Simulation summary

Task: estimate the DFT-PBEsol result for hexagonal ZnTe [P6$_{3}$mc] (at 0.5 GPa).
Answer: V/N 27.7 Å^3/atom
Experimentally, ZnTe (P63mc) at ambient pressure has a volume of 27.59 Å³/atom (diffraction).

Task: estimate the DFT (r2SCAN) result for rhombohedral KNbO3 [R3m] (+1% biaxial strain in the (10-10) plane, other dimensions held).
Answer: strain-induced change in total energy 1.919 meV per atom and average in-plane normal stress (+ tensile, − compressive) 2.727 GPa

Q: What does hybrid DFT (HSE06) give for orthorhombic InAuSb$_{2}$ [Pmm2] (on the lattice of InGaSb2)?
A: The calculated band-gap energy is 0.00 eV.

Q: What does DFT (r2SCAN) give for tetragonal RbAgCaH$_{4}$ [I4mm]?
A: The E$_{form}$ is -0.04 eV per atom.

Task: estimate the PET-OMat-S+D3(BJ) (machine-learned potential) result for Hg6S5Se [C222].
Answer: lowest optical phonon frequency at Γ (imaginary shown as negative) 22.56 cm^-1

Task: estimate the MACE-MPA-0 (machine-learned potential) result for orthorhombic HfZr$_{2}$O [Cmmm].
Answer: Hill-averaged shear modulus G$_{H}$ 60.76 GPa, VRH Young's modulus 162.3 GPa, VRH Poisson's ratio 0.336, longitudinal sound speed in the polycrystalline material 5.189 km/s, shear sound speed (polycrystalline) 2.580 km/s and Debye temperature derived from elastic moduli 334.3 K

Q: What does hybrid DFT (HSE06) give for orthorhombic Zr$_{5}$Al [Cmmm]?
A: The E$_{form}$ is -0.16 eV per atom.

Q: What does DFT-PBEsol give for tetragonal CaPd$_{2}$Zn$_{2}$ [I4/mmm]?
A: The ρ$_{0}$ × λ (∥ c) is 17.42 10⁻¹⁶ Ω m².

Task: estimate the DFT (LDA) result for cubic PdCuZnAl [F$\bar{4}$3m].
Answer: mean density of states in a window of roughly ±0.2 eV centred on E$_{F}$ 0.267 states/eV per atom and mean Fermi speed 11.79 10⁵ m/s

Task: estimate the BEEF-vdW result for cubic Ag$_{3}$SbO$_{4}$ [P$\bar{4}$3n] (+2% uniaxial strain along [110]).
Answer: mean density of states in a window of roughly ±0.4 eV centred on E$_{F}$ 0.410 states/eV per atom, strain-induced change in total energy 0.495 meV per atom and uniaxial stress (tension positive) 0.504 GPa

Q: What does r²SCAN+rVV10 give for AuCu3O2 [P2]?
A: The electron effective mass is 1.29 m0.

Q: What does MACE-MPA-0 (machine-learned potential) give for Ti2Si3C5 [P3m1] (on the lattice of W2Si3C5)?
A: The lowest optical phonon frequency at Γ (imaginary shown as negative) is 88.51 cm^-1.